r²SCAN predicts that RbPb2BiSe4 in R-3m has a calculated energy gap of 0.8 eV.
r²SCAN gives tetragonal ZrGe2 in I41/amd, No. 141 a ΔH_f of -0.6 eV atom⁻¹.
HSE gives tetragonal Mo6KO12 in I4/m, No. 87 (remark: the magnetic order is undecided) a maximum local moment m_max of 0.67 μB, a saturation magnetic polarisation J_s of 0.05 T and an energetic preference for ferromagnetism over the lowest-lying alternative ordering of 1 meV per magnetic atom.
r²SCAN gives interstitial hydrogen in orthorhombic Ni3GeSi5 in Imm2, No. 44 an E_b of one added H atom of -1.58 eV, an excess volume of the cell with one added H atom over the pristine cell of 7.0 Å3 and a total magnetic moment of the cell with one extra H atom relative to the pristine cell of 0.00 μB.
r²SCAN+rVV10 gives LiZnSnSbO6 in R3 a modulus of elasticity in shear of 42 GPa and a Young's modulus of 115 GPa.
r²SCAN+U predicts that Ni4V9O27 in P1 has a mass per unit volume of 4.26 g/cm^3 and a ΔE vs. competing phases of 30 meV/atom.
In experiments on Mn4Ho8Ba5O21 (I4/m), the volume is 14.50 Å³/atom (diffraction). r²SCAN+U gives tetragonal Mn4Ho8Ba5O21 in I4/m, No. 87 an average volume per atom of 14 Å³ per atom.
r²SCAN gives the (10-12) surface of CaSe in P63/mmc a surface energy γ of 0.7 J/m^2.
r²SCAN predicts that monoclinic Ba2BiV2O11P in P21/c, No. 14 has an average volume per atom of 15 Å³ per atom.
r²SCAN+rVV10 gives cubic WCs6O4TeF2 in F-43m, No. 216 a mass per unit volume of 4.70 g/cm^3, a ΔE vs. competing phases of 29 meV/atom and a cohesive energy (E_coh) of 4.35 eV atom⁻¹.
r²SCAN predicts that rhombohedral BiNaTe2 in R-3m, No. 166 has a mass per unit volume of 6.13 g/cm^3, a ΔE vs. competing phases of -57 meV/atom and a cohesive energy (E_coh) of 2.62 eV atom⁻¹.
r²SCAN gives rhombohedral Be8Li2C3N2 in R-3m, No. 166 a calculated energy gap of 1.7 eV.
the study of adsorption in HSE06+D4 (starting from r²SCAN's structures) gives the (001) surface of V6Rh27Cd17Zn12Ge in Fmm2 (remark: on one of two sides that nearly tie) an adsorption energy E_ads of CO calculated using HSE06 with the D4 dispersion correction of -0.28 eV and a hydrogen adsorption energy minus CO adsorption energy from HSE06 with the D4 dispersion correction of 0.11 eV.
r²SCAN+rVV10 gives monoclinic Ba2ON3F in C2/c, No. 15 a modulus of elasticity in shear of 16 GPa and a Young's modulus of 43 GPa.
HSE gives orthorhombic AuMgRb2As in Cmcm, No. 63 a calculated energy gap of 0.4 eV.
GGA-PBEsol gives tetragonal ordered Zr0.2Ti0.8N in I4/m, No. 87 a net spin moment of 0.0 μB/atom.
HSEsol predicts that monoclinic LuP2O2N3 in P21/c, No. 14 has a net spin moment of 0.0 μB/atom.
r²SCAN+rVV10 predicts that triclinic MoNb3Te6OF23 in P1, No. 1 has a mass per unit volume of 4.39 g/cm^3, a ΔE vs. competing phases of 15 meV/atom and a cohesive energy (E_coh) of 4.47 eV atom⁻¹.
QSGW gives orthorhombic MgBi2La4O4 in Cmce, No. 64 a calculated energy gap of 1.1 eV.
r²SCAN+rVV10 gives monoclinic AlAuF8(001) in P21, No. 4 an EA (semi-local DFT) of 8.14 eV and an ionization potential (semilocal DFT) of 10.09 eV.
r²SCAN predicts that rhombohedral CoLa in R-3m, No. 166 has a ΔH_f of 0.0 eV atom⁻¹.
an optimally tuned hybrid (PBE-based) predicts that monoclinic TiAlRbO4 in P21/m, No. 11 has a tuned amount of Fock exchange in the short range of 26.3 % and a Wannier spread Ω of the orbital used for tuning of 1.26 Å².
GGA-PBEsol predicts that Ca5LuGe3 in Imm2 has a modulus of elasticity in shear of 26 GPa and a Young's modulus of 64 GPa.
an estimate of Ce³⁺'s light (r²SCAN+U ΔSCF and a learned potential's force constants, scaled to measurement) predicts that Li3YI6 in C2 has an estimated Ce³⁺ 5d–4f photoluminescence (PL) energy of 3.07 eV.
r²SCAN gives tetragonal InPt in P4/mmm, No. 123 a ΔH_f of -0.5 eV atom⁻¹.
r²SCAN gives monoclinic GaLa2N3 in C2/c, No. 15 a net spin moment of 0.0 μB/atom.
r²SCAN gives orthorhombic W2HfB4 in Immm, No. 71 an average volume per atom of 10 Å³ per atom.
r²SCAN+U predicts that tetragonal Ti3Fe2O8 in P43212, No. 96 has a modulus of elasticity in shear of 36 GPa and a Young's modulus of 99 GPa.
Experimentally, MoPbO4 (I41/a) has a volume of 14.88 Å³/atom (diffraction). r²SCAN+rVV10 gives scheelite-type MoPbO4 an average volume per atom of 15 Å³ per atom.
r²SCAN, against HSE06's band edges gives interstitial hydrogen in tetragonal CuBTe2 in I-42d, No. 122 a position of the defect's donor level below E_CBM of 1.80 eV and a H⁺ interstitial formation energy at the valence band edge of 1.78 eV.
LAK gives triclinic Al3Be12Mg11Si23P47 in P1, No. 1 a ΔH_f of -0.4 eV atom⁻¹.
r²SCAN+rVV10 predicts that triclinic Cs3SeS4 in P-1, No. 2 has a mass per unit volume of 3.48 g/cm^3, a ΔE vs. competing phases of 39 meV/atom and a cohesive energy (E_coh) of 3.10 eV atom⁻¹.